Calculated properties

crystal, symmetry, method, remark, K0 [GPa], measured
Ni3Sn4, C2/m, B3LYP, -, 92, -
rock-salt SrO, Fm-3m, optB88-vdW, -, 92, "bulk modulus = 91.21 GPa (rock salt, single crystal, 298 K, adiabatic, ultrasonic pulse)"
cubic Mo, Im-3m, r2SCAN+D4, -, 278, bulk modulus = 272.5 GPa (300 K)
HfGeO4, I41/a, AM05, -, 232, bulk modulus = 242 GPa
calcite-type MgCO3, -, "vdW-DF3-opt2, Reuss's bound, as under hydrostatic pressure", -, 108, "bulk modulus = 117 GPa (magnesite, single crystal, high-pressure single-crystal XRD)"
cubic BaSnO3, Pm-3m, BEEF-vdW, -, 130, "bulk modulus = 146 GPa (cubic, ceramic)"
layered perovskite Sr2RuO4, -, revPBE+D3, -, 139, -
tetragonal TbPO4, I4_1/amd, LAK, -, 154, -
dwornikite (NiSO4·H2O), -, HSE06+D3, D3 may have made this false; near a switch in D3, 70, "bulk modulus = 60 GPa (monoclinic kieserite type (alpha), high-pressure crystallography)"
C15 ZrCr2, Fd-3m, PBE+D3, -, 191, bulk modulus = 162 GPa (C15)
cubic Mg2Ge, -, revTPSS, -, 54, bulk modulus = 54.6 GPa (Voigt average from measured stiffnesses)
tetragonal CeCoIn5, P4/mmm, revPBE+D3, -, 76, "bulk modulus = 78.2 GPa (tetragonal HoCoGa5 type, powder, 295 K, high-pressure x-ray diffraction)"